## YIn3S6 [R3]
HSE06 results
calculated smallest direct band-gap energy E_g,dir: 2.20 eV

## B-phase VO2
r2SCANh results
calculated smallest direct band-gap energy E_g,dir: 0.85 eV
density ρ: 4.08 g cm⁻³
formation energy with respect to competing phases: 7 meV per atom
experimental value: density 4.05 g/cm³ (VO2(B))

## MgGeN2 [I-42d]
HSE06 results
calculated smallest direct band-gap energy E_g,dir: 3.96 eV
experimental value: MgGeN2 (Pna21): band gap 4.28 eV (film, optical transmittance)

## LiCdCl3 [P21/m]
HSE06 results
calculated smallest direct band-gap energy E_g,dir: 5.29 eV
calculated fundamental gap including spin–orbit effects: 5.22 eV

## pyrite-type RuS2 [Pa-3]
HSE06 results
calculated smallest direct band-gap energy E_g,dir: 2.12 eV
calculated fundamental gap including spin–orbit effects: 1.72 eV
experimental value: smallest direct gap 1.85 eV, band gap 1.3 eV (indirect)

## YBO3 [Cmcm]
HSE06 results
calculated smallest direct band-gap energy E_g,dir: 7.14 eV
calculated fundamental gap including spin–orbit effects: 7.10 eV
density ρ: 4.53 g cm⁻³
formation energy with respect to competing phases: -93 meV per atom

## CsSrH3 [Pm-3m]
r2SCAN results
calculated smallest direct band-gap energy E_g,dir: 3.26 eV

## Os2Ge3 [P-4c2]
HSE06 results
calculated smallest direct band-gap energy E_g,dir: 1.38 eV
density ρ: 12.97 g cm⁻³
formation energy with respect to competing phases: 11 meV per atom
experimental value: Os2Ge3 (orthorhombic, Ru2Si3 type, Pbcn): density 12.82 g/cm³

## Mg5Se4S [R-3m]
HSE06 results
calculated smallest direct band-gap energy E_g,dir: 3.50 eV

## ZnAl2GeN4 [I-42m]
HSE06 results
calculated smallest direct band-gap energy E_g,dir: 4.23 eV
calculated fundamental gap including spin–orbit effects: 4.22 eV

## ScCrTeO6 [P-31c]
HSE06 results
calculated smallest direct band-gap energy E_g,dir: 4.31 eV
density ρ: 5.31 g cm⁻³
formation energy with respect to competing phases: 21 meV per atom

## Cs3OCl [P63/mmc]
HSE06 results
calculated smallest direct band-gap energy E_g,dir: 3.08 eV